According to rev-vdW-DF2, Ge1 Mn1 O2 (Cmc2₁) (-2% (010) biaxial strain) has an electron band mass of 0.48 m0.
According to r²SCAN, Sr3MnN3 (P63/m) (+1% biaxial strain in the (0001) plane) has a strain component in the direction normal to (0001) of -0.648 %.
At the HSE06+D3 level, rhombohedral Bi2Se3 (R-3m) (+1.5% uniaxial strain along [1-100]) shows a theoretical E_gap of 0.88 eV. Measurements on unstrained Bi2Se3 (R-3m) find a band gap of 0.29 eV.
According to MACE-MPA-0 (machine-learned potential), Cr2 Mn1 Se6 Si1 (R3) has a bulk modulus of 64 GPa.
According to TASK, Li2BaGeSTeSe2 (Cm) has a theoretical E_gap of 2.06 eV.
According to r²SCAN, ZnTe (P63mc) (-1% biaxial strain in the (0001) plane) has an atomic volume of 28.1 Å^3/atom. Experiment gives unstrained ZnTe (F-43m) a volume of 28.08 Å³/atom (diffraction).
At the PBEsol+D3(BJ) level, Ga2AlP3 (Cm) (Cm order with 50% unlike pairs) shows a theoretical Eg (direct) of 1.460 eV.
According to EAM (force field), Ni1 Pd1 Ti2 (Pm) (remark: doubtful) has a modulus of rigidity (Hill average) of 31.15 GPa, an isotropic Young's modulus in the Voigt–Reuss–Hill (VRH) scheme of 86.43 GPa, a Hill-averaged Poisson ratio of 0.387, a longitudinal sound speed in the polycrystalline material of 4.939 km/s, a vt (polycrystal) of 2.119 km/s and a Debye temperature ΘD from the average sound velocity of 285.3 K.
According to BEEF-vdW, Ag4In (R-3m) has a ΔEf of 0.04 eV atom⁻¹.
According to rev-vdW-DF2, Bi7 Sb1 Se12 (Pm) has an atomic volume of 28.2 Å^3/atom.
At the PBE0 level, TiSiO₄ (titanium orthosilicate) (Pmmm) shows a theoretical Eg (direct) of 3.614 eV.
According to GGA-PBEsol, Al1 Nb4 (Fmmm) (under uniaxial strain of +1.5% in the [001] direction) has an atomic volume of 17.2 Å^3/atom.